DFT results

At the HISS level, orthorhombic CN (space group No. 58) ((010)-plane biaxial strain: -1.5%) shows a computed minimum direct band gap of 7.437 eV, a ΔE vs. the undeformed cell of 9.761 meV per atom and a mean biaxial stress (tension positive) of -17.88 GPa.
According to r2SCAN+rVV10, rhombohedral Cd2Zn3S2Se3 (space group No. 160) has a computed minimum direct band gap of 1.216 eV.
Experimentally, unstrained TiZrO4 (alloy, Pbcn) has a band gap of 3.65 eV (diffuse reflectance at room temperature). According to GW (G0W0@r2SCAN), TiZrO4 (space group Pmc21) (on the lattice of TiGeO4) has a computed minimum direct band gap of 5.389 eV.
According to MS0, orthorhombic ZrGeSiN4 (space group No. 74) has a computed minimum direct band gap of 0.954 eV.
According to r2SCAN+D3(BJ), rhombohedral RbK2ScCl6 (space group No. 148) has a computed minimum direct band gap of 4.725 eV.
At the M08-HX level, In4PAs2Sb (space group R3m) shows a computed minimum direct band gap of 2.061 eV.
According to BLYP, rhombohedral CdSb2PbO6 (space group No. 146) has a computed minimum direct band gap of 1.114 eV.
At the MS2 level, cubic TaRhGe (space group No. 216) shows a computed minimum direct band gap of 1.503 eV.